GeBi2Te4 (R-3m, no. 166), +1.5% [1-100] uniaxial strain | hybrid DFT (HSE06) | calculated smallest direct gap 0.978 eV; vs measured: unstrained GeBi2Te4 (R-3m): band gap = 0.18 eV
Co3IrNb2 (R-3m, no. 166), in the Zr2IrCo3 lattice | hybrid DFT (HSE06) | net magnetic moment 1.04 μB/atom
V4NbC4 (I4/m) | PET-OMat-S (machine-learned potential) (remark: without LO-TO splitting) | highest zone-center phonon frequency 701 cm-1
beta-cristobalite SiO2 (I-42d, no. 122), under biaxial strain of +1.5% in the (100) plane | OFR2 | energy relative to the unstrained cell 1.491 meV/atom | mean in-plane stress, positive in tension 1.317 GPa
CoTi4P (I422, no. 97) | DFT (PBEsol) (remark: doubtful) | resistivity from phonons at 300 K (in the basal plane) 194.1 μΩ cm | resistivity from phonons at 300 K (along c) 158.6 μΩ cm | electron-phonon coupling constant λ 1.146 | electrons' mean free path at 300 K 0.888 nm
wurtzite AlAs (P63mc) | DD-PBE0 (remark: doubtful: the k-points may have missed a band edge, or a crossing of bands) | calculated band gap 2.30 eV; vs measured: AlAs (sphalerite, F-43m): band gap = 2.23 eV (298 K)
Cd3BaO4 (Cmmm, no. 65) | HISS | calculated band gap 1.52 eV
ZrTi2C (P6_3/mmc, no. 194) | DFT (r2SCAN) | density 5.287 g/cm³ | mean distance to the nearest neighbour 2.356 Å | lattice constant a 3.066 Å | lattice constant c 15.35 Å | mean distance from the Zr site to its 12 nearest neighbours 3.136 Å
Sc2BaTe4 (Cccm, no. 66) | hybrid DFT (HSE06) | formation energy -1.48 eV/atom
In6AlP7 (R3m) | DFT (PBEsol) (remark: without LO-TO splitting) | highest zone-center phonon frequency 433 cm-1
W2HgZn3O8 (P1, no. 1), uniaxial [001] strain of +2.4%, laterally clamped | DFT (r2SCAN) (remark: without LO-TO splitting) | highest zone-center phonon frequency 899 cm-1
cubic Hf3N4, uniaxial [110] strain of +3%, laterally clamped | GW (G0W0@r²SCAN) | calculated smallest direct gap 1.618 eV; vs measured: unstrained Hf3N4 (I-43d): band gap = 2.05 eV (soft X-ray absorption and emission spectroscopy)